{"formula": "GdRhP", "sg": "I41md", "xc": "PET-OMat-S (machine-learned potential)", "lowest optical-branch frequency at the BZ center (negative for an imaginary mode) [cm-1]": 79.73}
{"formula": "YTiAu6", "sg": "Pmm2", "xc": "r²SCAN", "N(E) within ~0.2 eV of EF [states/eV per atom]": 0.492}
{"formula": "ordered TiV2Mo0.5W0.5C2", "sg": "#8", "xc": "r²SCAN", "N(E) within ~0.4 eV of EF [states/eV per atom]": 0.490}
{"formula": "BaSrZrTiO6", "sg": "F-43m", "case": "+4.5% uniaxial strain along [001]", "xc": "GLLB-SC", "remark": "doubtful", "mh* (harmonic average over directions) [mₑ]": 1.839}
{"formula": "strontium dioxide", "sg": "#62", "case": "-0.8% biaxial strain in the (001) plane", "xc": "HSE06+BSE", "exciton binding energy (lowest direct state) [eV]": 2.572}
{"formula": "AuCoS2", "sg": "R-3m", "xc": "r²SCAN", "cell volume per atom [Å³/atom]": 16.8}
{"formula": "HfSi5N8", "sg": "#82", "xc": "PBEsol", "remark": "doubtful: the cell is unstable against strain in DFT", "single-crystal elastic constant C11 [GPa]": 135.4, "single-crystal elastic constant C12 [GPa]": 402.7, "single-crystal elastic constant C13 [GPa]": 184.2, "single-crystal elastic constant C33 [GPa]": 256.1, "single-crystal elastic constant C44 [GPa]": 117.2}
{"formula": "dilithium oxide", "sg": "#62", "xc": "HSE06", "electron band mass [mₑ]": 0.77}
{"formula": "Be4CdTe5", "sg": "#156", "xc": "r²SCAN", "mh* (harmonic average over directions) [mₑ]": 0.453}
{"formula": "HfZrMoS6", "sg": "#163", "xc": "rev-vdW-DF2", "remark": "doubtful: the cells may be in different spin or electronic states, so their differences needn't come from the stated change", "N(E) within ~0.4 eV of EF [states/eV per atom]": 0.496, "energy relative to the ordered P312 structure [meV/atom]": -3.954}
{"formula": "Sc6PtSe2", "sg": "#189", "xc": "PBEsol", "bulk modulus B0 [GPa]": 88}
{"formula": "diiron silicide", "sg": "#164", "xc": "PET-OMat-S (machine-learned potential)", "cell volume per atom [Å³/atom]": 10.7}
{"formula": "ZrB12", "sg": "Fm-3m", "xc": "r²SCAN+D3(BJ)", "cell volume per atom [Å³/atom]": 7.7, "measured": "volume 7.81 Å³/atom (140 K, diffraction)"}
{"formula": "ordered CuIn0.5Al0.5Se2", "sg": "#42", "xc": "r²SCAN0", "computed band gap [eV]": 2.12}
{"formula": "Na4MgSi2Se6", "sg": "#5", "case": "-1% uniaxial strain along [100]", "xc": "PBEsol", "remark": "doubtful", "electron band mass [mₑ]": 0.73}
{"formula": "GaBN2", "sg": "P-6m2", "case": "at 3 GPa", "xc": "rev-vdW-DF2", "computed min. direct gap [eV]": 1.621}
{"formula": "KBi2NbO6", "sg": "#146", "xc": "TASK", "electron band mass [mₑ]": 2.05}
{"formula": "φ-AgIn2", "case": "+1.5% uniaxial strain along [110]", "xc": "HSE06", "computed band gap [eV]": 0.00, "measured": "unstrained AgIn2 (C16, I4/mcm): band gap 0 eV (a metal, no gap)"}
{"formula": "SrCoPdO6", "sg": "#149", "xc": "PET-OMat-S (machine-learned potential)", "cell volume per atom [Å³/atom]": 13.4}
{"formula": "Pb2LaBiO6", "sg": "#12", "xc": "r²SCAN", "ΔHf [eV/atom]": -1.79}
{"formula": "Ti3VC2P2", "sg": "#164", "case": "+3.6% uniaxial strain along [0001]", "xc": "LDA", "N(E) within ~0.4 eV of EF [states/eV per atom]": 0.462}
{"formula": "TaCo2", "sg": "#12", "xc": "WC", "N(E) within ~0.2 eV of EF [states/eV per atom]": 0.835, "DOS spin polarization near EF [%]": -14.38, "largest local magnetic moment (spin contribution) [Bohr magnetons]": 0.254}
{"formula": "TiNiSi-type TiPtGe", "xc": "PBEsol", "ΔHf [eV/atom]": -0.86}
{"formula": "ordered Sn0.25Ge0.75Se0.75Te0.25", "sg": "#6", "xc": "r²SCAN+rVV10", "unit-cell parameter a [angstrom]": 4.727, "b lattice parameter [angstrom]": 3.949, "c [angstrom]": 11.12, "density ρ [g/cm^3]": 5.610, "average nearest-neighbor distance [angstrom]": 2.620, "lattice angle β of the conventional cell [degrees]": 90.53}